Computed values

Task: estimate the DFT (PBEsol) result for Co1 Hf1 Ni1 Si3 [R3m] (P = 4 GPa) (remark: without LO-TO splitting).
Answer: highest phonon wavenumber at q = 0 (without LO–TO splitting) 361 cm^-1

Q: What does DFT (r2SCAN) give for ordered Cd0.4Zn0.6Se [I-4m2] (remark: without LO-TO splitting)?
A: The highest phonon wavenumber at q = 0 (without LO–TO splitting) is 229 cm^-1.

Q: What does DFT (LDA) give for Al3 Ga1 N3 P1 [Amm2] (remark: without LO-TO splitting)?
A: The highest phonon wavenumber at q = 0 (without LO–TO splitting) is 604 cm^-1.

Task: estimate the hybrid DFT (HSE06) result for Ba1 Cd1 Pt4 [F-43m] ((001)-plane biaxial strain: -1%) (remark: without LO-TO splitting).
Answer: highest phonon wavenumber at q = 0 (without LO–TO splitting) 203 cm^-1

Task: estimate the DFT (PBEsol) result for Al3 Cu1 Pt1 Ti1 [Pmm2] (remark: without LO-TO splitting).
Answer: highest phonon wavenumber at q = 0 (without LO–TO splitting) 329 cm^-1

Task: estimate the DFT (PBEsol) result for ordered Sn2CdSe0.5Te2.5 [P3m1] (remark: without LO-TO splitting).
Answer: highest phonon wavenumber at q = 0 (without LO–TO splitting) 135 cm^-1

Q: What does optPBE-vdW give for NaBaAs [P63/mmc] (remark: without LO-TO splitting)?
A: The highest phonon wavenumber at q = 0 (without LO–TO splitting) is 167 cm^-1.

Q: What does DFT (r2SCAN) give for lutetium tantalate (LuTaO4) [I4_1/a] (remark: without LO-TO splitting)?
A: The highest phonon wavenumber at q = 0 (without LO–TO splitting) is 816 cm^-1.

Q: What does hybrid DFT (HSE06) give for ScCu4Cd [F-43m] (remark: without LO-TO splitting)?
A: The highest phonon wavenumber at q = 0 (without LO–TO splitting) is 287 cm^-1.

Task: estimate the PET-MAD-S 1.6 (machine-learned potential) result for Au2 S3 Sn1 Te1 Zn1 [Cm] (at the lattice parameters of Au2CdSnS3Te) (remark: without LO-TO splitting).
Answer: highest phonon wavenumber at q = 0 (without LO–TO splitting) 325 cm^-1

Q: What does DFT (PBEsol) give for Al1 B1 N1 P1 [P3m1] (remark: without LO-TO splitting)?
A: The highest phonon wavenumber at q = 0 (without LO–TO splitting) is 853 cm^-1.

Task: estimate the DFT (PBEsol) result for B1 magnesia (under uniaxial strain of +1.5% in the [111] direction) (remark: without LO-TO splitting).
Answer: highest phonon wavenumber at q = 0 (without LO–TO splitting) 376 cm^-1
Experiment gives unstrained MgO (rocksalt, Fm-3m) a highest zone-centre phonon of 396 cm⁻¹ (single crystal, 300 K, infrared spectroscopic ellipsometry).

Task: estimate the BEEF-vdW result for Cu1 Rh2 W1 [I4/mmm] (remark: without LO-TO splitting).
Answer: highest phonon wavenumber at q = 0 (without LO–TO splitting) 224 cm^-1

Task: estimate the DFT (PBEsol) result for TiV2MoS6 [R3] (remark: without LO-TO splitting).
Answer: highest phonon wavenumber at q = 0 (without LO–TO splitting) 435 cm^-1

Q: What does PET-MAD-S 1.6 (machine-learned potential) give for Cs2SnCl3I [I4mm] (remark: without LO-TO splitting)?
A: The highest phonon wavenumber at q = 0 (without LO–TO splitting) is 176 cm^-1.

Q: What does rev-vdW-DF2 give for Sn3PtS7Te [R3m] (remark: without LO-TO splitting)?
A: The highest phonon wavenumber at q = 0 (without LO–TO splitting) is 319 cm^-1.

Q: What does hybrid DFT (HSE06) give for strontium peroxide (SrO2) [Pa-3] (remark: without LO-TO splitting)?
A: The highest phonon wavenumber at q = 0 (without LO–TO splitting) is 941 cm^-1.
When SrO2 (I4/mmm) is measured, the highest zone-centre phonon is 865 cm⁻¹ (powder, Raman).

Task: estimate the DFT (PBEsol) result for R-Nb2O5 [C2/m] (remark: without LO-TO splitting).
Answer: highest phonon wavenumber at q = 0 (without LO–TO splitting) 813 cm^-1
Experimentally, it has a highest zone-centre phonon of 995 cm⁻¹ (N, 298 K).

Task: estimate the hybrid DFT (HSE06) result for CoPS [Pmn21] (remark: without LO-TO splitting).
Answer: highest phonon wavenumber at q = 0 (without LO–TO splitting) 504 cm^-1

Task: estimate the DFT (r2SCAN) result for Al2 B1 N3 [Cmc2_1] (remark: without LO-TO splitting).
Answer: highest phonon wavenumber at q = 0 (without LO–TO splitting) 910 cm^-1

Q: What does DFT (PBEsol) give for Ba1 Cu2 S2 [I4_1/amd] (remark: without LO-TO splitting)?
A: The highest phonon wavenumber at q = 0 (without LO–TO splitting) is 400 cm^-1.

Q: What does DFT (LDA) give for O1 Ti2 Zr1 [Cmmm] (remark: without LO-TO splitting)?
A: The highest phonon wavenumber at q = 0 (without LO–TO splitting) is 562 cm^-1.

Task: estimate the hybrid DFT (HSE06) result for Nb1 Ni2 Ti1 Zn2 [P-3m1] (P = 5 GPa) (remark: without LO-TO splitting).
Answer: highest phonon wavenumber at q = 0 (without LO–TO splitting) 324 cm^-1

Task: estimate the MACE-MPA-0 (machine-learned potential) result for Pb1 Se6 Sn5 [C2/m] (remark: without LO-TO splitting).
Answer: highest phonon wavenumber at q = 0 (without LO–TO splitting) 140 cm^-1